At the r2SCAN meta-GGA level, Al₂Ca₃GaNbO₁₄Si₂ (#5) shows a volume of 12.0 Å³/atom.

At the optB88-vdW level, K3Zn2F7 (I4/mmm) (+0.8% biaxial strain in the (100) plane) shows a volume of 15.1 Å³/atom. When unstrained K3Zn2F7 (I4/mmm) is measured, the volume is 14.54 Å³/atom (diffraction).

According to rev-vdW-DF2, GaInSSe (#156) has a volume of 25.6 Å³/atom.

According to PET-OMat-S (machine-learned potential), LiCu2Sb2 (I4/mmm) has a volume of 21.2 Å³/atom.

At the HISS level, Mg₄NiRh (#65) (-1% equibiaxial strain in (010)) shows a volume of 16.6 Å³/atom.

At the r2SCAN meta-GGA level, BiKNb₂O₆ (#99) shows a volume of 13.4 Å³/atom.

At the r2SCAN meta-GGA level, CdMgO₄Zn₂ (#119) (+2% equibiaxial strain in (001)) shows a volume of 10.9 Å³/atom.

At the HSE03 level, Al₃PtRu₂ (#65) (under an applied pressure of 3 GPa) shows a volume of 13.2 Å³/atom.

According to HSE06 hybrid DFT, Al₄MoPt₂Rh (#99) has a volume of 14.1 Å³/atom.

At the GGA-PBEsol level, Ge₂LaPdZn (#119) (-2% equibiaxial strain in (110)) shows a volume of 18.4 Å³/atom.

At the r2SCAN meta-GGA level, AsCd₂HgI₃ (#6) shows a volume of 39.0 Å³/atom.

At the r2SCAN meta-GGA level, zinc-blende indium monobismuthide shows a volume of 38.6 Å³/atom. Measurements on InBi (P4/nmm) find a volume of 29.88 Å³/atom (diffraction).

According to HSE06 hybrid DFT, InScSe₃Zn (#63) (-1% equibiaxial strain in (010)) has a volume of 24.9 Å³/atom.

According to CHGNet 0.3.0 (machine-learned potential), O₁₂Pb₃Sr₄Zr (#2) (-1.6% equibiaxial strain in (010)) has a volume of 14.9 Å³/atom.

According to mBEEF, C₄Si₃Ta (#160) has a volume of 11.2 Å³/atom.

At the AM05 level, BaMgAl (I4/mmm) shows a volume of 31.1 Å³/atom.